| Formula | Symmetry | Case | Theory | Remark | Result | measured |
|---|---|---|---|---|---|---|
| FeHf2Si2 | C2/m | - | r2SCAN+rVV10 | - | shear modulus 107 GPa; Young's modulus 263 GPa | - |
| AgGa5Se4S4 | P-42m | - | HSE06 | - | computed band gap 1.5 eV | - |
| Rh2MgSi | Fm-3m | (110) face | r2SCAN | - | surface energy 1.4 J/m² | - |
| HfNa2Si2O7 | P-1 | - | r2SCAN+rVV10 | - | density 4.49 g/cm³; energy above competing phases -14 meV/atom; cohesive energy 6.28 eV/atom | - |
| Mn4CoSr7Sb4O24 | P1 | - | HSE06 | - | volume 12 Å³ per atom | - |
| CaHfB2O6 | R-3 | (01-12) face | HSE06, as a correction to r2SCAN+rVV10 | - | ionisation energy by HSE06 8.71 eV; electron affinity by HSE06 at the most stable face 1.71 eV | - |
| Rh4GaSi3 | R3 | - | r2SCAN | - | density 8.89 g/cm³; energy above competing phases 43 meV/atom; cohesive energy 5.60 eV/atom; states at Fermi level 0.58 per eV per atom | - |
| MgAg2SiTe4 | I-42m | - | r2SCAN+rVV10 | - | shear modulus 14 GPa; Young's modulus 37 GPa | - |
| V11Ge8 | Pnma | (100) face | RPBE | on (100), nearest to V | barrier to splitting gaseous N2 in RPBE 0.22 eV | - |
| GaLaBaO4 | P212121 | - | an estimate of Ce³⁺'s light (r2SCAN+U ΔSCF and a learned potential's force constants, scaled to measurement) | - | estimated energy of Ce³⁺'s 5d-4f emission 2.87 eV | - |
| half-Heusler ZnLiN | - | - | HSE06 | - | computed band gap 1.9 eV | band gap = 1.91 eV (at an unstated temperature) |
| NbRhSi | Pnma | - | r2SCAN+rVV10 | - | bulk modulus 244 GPa | - |